Calculations on ordered Nb0.5Ta0.5Ti3Si4 in No. 25 with SevenNet-l3i5 (machine-learned potential) yield an energy of formation of -0.48 eV/atom.

With PBE, we obtain for ordered Si0.5Ge0.5 in No. 187 (+0.8% uniaxial strain along [11-20]) a volume of 22.1 Å³/atom.

With EAM (force field), we obtain for Ni2Pd2Pt3 in No. 160 (remark: without LO-TO splitting) a top optical phonon of 250 cm-1.

Calculations on AgInMo2O8 in No. 82 with PBE yield a volume of 12.7 Å³/atom.

Calculations on β-SiZr in No. 63 with PBEsol yield a bulk modulus of 152 GPa.

With MACE-MPA-0 (machine-learned potential), we obtain for Cd3In2O8Sn in No. 8 a shear modulus (Hill average) of 30.89 GPa, a Young's modulus (Hill average) of 85.19 GPa, a Poisson's ratio (Hill average) of 0.379, a longitudinal speed of sound in a polycrystal of 4.939 km/s, a transverse speed of sound in a polycrystal of 2.181 km/s and an elastic Debye temperature of 298.1 K.

Calculations on As4CMoW4 in No. 156 with PBE yield an energy of formation of 0.15 eV/atom.

Calculations on ordered Cd0.75Zn0.25Se in No. 7 with PBEsol yield a calculated band gap of 0.61 eV.

Calculations on YSc2In3N6 in C2/m (+1.5% biaxial strain in the (010) plane, other dimensions held) with HSE03 yield a calculated smallest direct gap of 2.821 eV.

With PBEsol, we obtain for Be3Cd3S5Se in No. 8 a volume of 19.7 Å³/atom.

Calculations on NiAgAl2 in R3m with PBE yield an energy of formation of -0.08 eV/atom.

With r2SCAN, we obtain for H2HgO4Sn in No. 26 (+1% biaxial strain in the (001) plane) an energy relative to the unstrained cell of 0.881 meV/atom and a mean in-plane stress, positive in tension of 1.555 GPa.

With PBE, we obtain for Ti4CN3 in C2/m (+1% biaxial strain in the (010) plane) a volume of 9.9 Å³/atom.

With HSEsol, we obtain for cervantite (O2Sb) a calculated band gap of 3.08 eV. Experiment gives it a band gap of 3.26 eV (powder, UV-vis absorption at room temperature).

With PBE, we obtain for PtMn3 in Pm-3m a volume of 12.1 Å³/atom. In the lab, it shows a volume of 14.08 Å³/atom (diffraction).

Calculations on ReZn in Pm-3m (on the lattice of MnZn) with PBEsol yield a mean distance to the nearest neighbour of 2.547 Å and a mean distance from the Re site to its 8 nearest neighbours of 2.547 Å.

With PBEsol, we obtain for CHf2N2Ti in No. 44 (on the lattice of Hf2ZrCN2) a density of states within about 0.2 eV of the Fermi level of 0.338 states/eV per atom.

Calculations on O6Pb2SnTi in No. 25 (+6.75% shear strain between [100] and [010]) with PBE yield a mean electron mass of 0.81 m_e.

With PBE, we obtain for a sheet of TaSe2 (remark: without LO-TO splitting) a top optical phonon of 254 cm-1.

Calculations on AlNbO4 in No. 60 (+2.4% biaxial strain in the (001) plane, other dimensions held) with PBEsol (remark: without LO-TO splitting) yield a top optical phonon of 789 cm-1.

With GFN1-xTB (tight binding), we obtain for CoNi2Si6 in No. 164 (+2.4% uniaxial strain along [0001]) an energy relative to the unstrained cell of 3.099 meV/atom and a uniaxial stress, positive in tension of 2.266 GPa.

With vdW-DF-C09, we obtain for SiTe2 in No. 164 a density of states at the Fermi level of 0.491 states/eV per atom and a mean Fermi velocity of 5.080 10⁵ m/s.

With PBE+D3, we obtain for In3GaSe2S2 in P3m1 a calculated smallest direct gap of 0.515 eV.

With PBE, we obtain for beta′-AgZn a volume of 16.1 Å³/atom. Experiment gives AgZn (Pm-3m) a volume of 15.72 Å³/atom (diffraction).